HSE06+D3 run on C₁₈H₁₀Cl₂O₂Te₂ (P2₁/c) finished: average of the 2 shortest interatomic distances from the Te site = 2.083 angstrom
r2SCAN+rVV10 run on As1 Ga3 N2 (R32) finished: atomic volume = 20 Å³/atom
HSE06 run on As8 Au4 Ba1 Sr5 Zn4 (C2/m), pressure: 1.5 GPa finished: theoretical bandgap energy = 0.0 eV
SevenNet-l3i5 (machine-learned potential) run on α-Bi2O3 (P21/c), +1.5% biaxial strain in the (001) plane finished: atomic volume = 18 Å³/atom [experiment: unstrained Bi2O3 (P21/c): volume = 16.47 Å³/atom (diffraction)]
r2SCAN run on Fe5 Ga1 Sn2 (P4/mmm) finished: theoretical bandgap energy = 0.0 eV
HSE06 run on Au3TeSe3Br (R3m) finished: theoretical minimum vertical band gap = 1.623 eV
PBEsol run on Hg2 Pb2 S3 Te1 (Amm2) finished: formation enthalpy = -0.2 eV/atom
evGW@r2SCAN run on CsRb3Cd4O2Se4 (P1) finished: theoretical minimum vertical band gap = 2.869 eV
r2SCAN-L run on Ta9Cu (Cmmm), at 3 GPa finished: average DOS within approximately ±0.2 eV of the Fermi level = 1.237 states/eV per atom
r2SCAN run on La1 Mg1 O1 P1 (R-3m) finished: formation enthalpy = -2.3 eV/atom
BLYP run on Ge2 Ru4 Si2 Ti1 Zr2 (Immm) (remark: doubtful: it includes the strain energy of another functional's geometry) finished: formation enthalpy = -0.5 eV/atom
r2SCAN+D3(BJ) run on C₅H₅NO₃S (P2₁/c), pressure: 4 GPa finished: cell length a = 4.903 angstrom, lattice parameter b = 14.40 angstrom, cell length c = 7.590 angstrom, density ρ = 2.115 g/cm^3, average nearest-neighbor distance = 1.192 angstrom, minimum first-shell distance around C = 1.072 angstrom [experiment: C5H5NO3S (P21/c): a = 5.428 Å (single crystal, 298 K, single-crystal X-ray diffraction, on the paper's own axes)]
PBEsol run on Ga2TeSe2 (P1), -2.4% biaxial strain in the (001) plane (remark: doubtful) finished: electron effective mass m* = 0.13 m₀
HSE06 run on Co4 Pd1 Pt3 (P4mm), spin-paired calculation finished: theoretical bandgap energy = 0.0 eV
PBEsol run on Al1 Ga1 S4 Zn1 (I-4), +2.4% biaxial strain in (001), no Poisson relaxation finished: theoretical bandgap energy = 2.7 eV
r2SCAN+D3(BJ) run on C₂H₄N₂S₂ (P2₁/c), pressure: 4 GPa (remark: doubtful) finished: lattice parameter b = 7.348 angstrom, cell length c = 7.876 angstrom
PBEsol run on Fe1 P2 Ru1 (P2₁/m) finished: formation enthalpy = -0.7 eV/atom
LDA run on C1 F1 I3 (Pnma), pressure: 6 GPa (remark: doubtful) finished: directional harmonic mean hole mass ⟨1/mh*⟩⁻¹ = 0.799 m₀
PET-MAD-S 1.6 (machine-learned potential) run on Mg2Zn3SSe4 (R3m) finished: wavenumber of the lowest-lying optical phonon at the Brillouin zone centre (negative if imaginary) = 37.34 cm^-1
PET-OMAD-S (machine-learned potential) run on Nb8Ga (I4/mmm) finished: arithmetic mean of the Voigt and Reuss shear moduli = 20.49 GPa, Young's modulus (Voigt–Reuss–Hill average) = 58.78 GPa, C11 = 164.7 GPa, C12 = 156.6 GPa, C13 = 123.3 GPa, C33 = 207.5 GPa
PET-OMAD-S (machine-learned potential) run on Ge1 Si3 Sn4 (P3m1), biaxial ε∥ = -0.75%, (0001) plane finished: strain energy per atom = 1.139 meV/atom, mean in-plane stress σ∥ (positive = tensile) = -0.912 GPa
PBEsol run on Ag1 Ni1 Pd4 Sn2 (P4/nmm), at the lattice parameters of Pd₄AgAuSn₂ finished: average DOS within approximately ±0.4 eV of the Fermi level = 0.587 states/eV per atom
MACE-MPA-0 (machine-learned potential) run on Sc2FeGa4Sn2 (I4/mmm) finished: atomic volume = 19 Å³/atom
LDA run on Pb3HgS4 (P4/mmm) finished: theoretical bandgap energy = 0.0 eV